First-principles data

Formula & Space group & System & Method & Remark & Result & lab value \\
\hline
cubic aluminum antimonide & - & - & CHGNet 0.3.0+D3(BJ) (machine-learned potential) & - & volume 28.8 Å³ per atom & volume 28.86 Å³/atom (diffraction) \\
KLaZr₂O₆ & P4/mmm & - & r2SCAN meta-GGA & - & volume 14.1 Å³ per atom & - \\
PtNiTe₂ & P3̄m1 & under uniaxial strain of +0.75% in the [11̄00] direction & PET-OMat-S (machine-learned potential) & - & volume 20.4 Å³ per atom & - \\
In₄TeSeS₂ & P3m1 & - & PBE+D3(BJ) & without LO-TO splitting & highest zone-center phonon frequency 254 cm⁻¹ & - \\
MgCaCl₄ & P2/m & - & PBE+D3(BJ) & - & mean electron effective mass 0.51 electron masses & - \\
ScInN₂ & R3̄m & under uniaxial strain of -2.25% in the [0001] direction, other dimensions fixed & r2SCAN meta-GGA & - & mean electronic relative permittivity 7.993 & - \\
CsCrP₂Se₇ & C2 & under uniaxial strain of +1% in the [100] direction & DFT-LDA & - & largest spin moment on one atom 2.650 μB & - \\
D023 titanium trialuminide & I4/mmm & - & optB86b-vdW & - & formation energy -0.42 eV per atom & TiAl3 (γ, I4/mmm): formation enthalpy -142.3 kJ/mol \\
LaBiCr₂O₆ & R3 & under 5 GPa & r2SCAN meta-GGA & - & net magnetic moment 0.00 μB per atom & - \\
Y₂CoSiGe & C2/m & - & DFT (PBE) & - & formation energy -0.80 eV per atom & - \\
Na6Mn2O7 & Pc & - & PBE+U & - & lattice constant a 5.905 Å; lattice constant b 8.606 Å; lattice constant c 10.05 Å; β of the conventional cell 121.3 ° & - \\
ThCr2Si2-type LaCo₂P₂ & I4/mmm & - & DFT (PBE) & - & net magnetic moment 0.19 μB per atom & saturation moment per atom 0.156 μB (tetragonal, magnetic measurement) \\
Cd₂SeTe & R3m & - & DFT-LDA & - & shear modulus (Hill average) 14.57 GPa; Young's modulus (Hill average) 40.08 GPa; energy relative to the P-4m2 structure 3.88 meV/atom & - \\
ZrGeSiO6 & P2 & - & DFT (PBEsol) & - & mean electron effective mass 0.80 electron masses & - \\
C & - & sheet, -1% biaxial strain in its plane & TPSS & - & work function 4.05 eV & - \\
Fe₂CoNi & R3̄m & - & r2SCAN meta-GGA & - & density of states within about 0.2 eV of the Fermi level 0.864 states/eV per atom; mean Fermi velocity 3.278 10⁵ m/s; spin polarisation near the Fermi level -70.57 %; largest spin moment on one atom 2.786 μB & - \\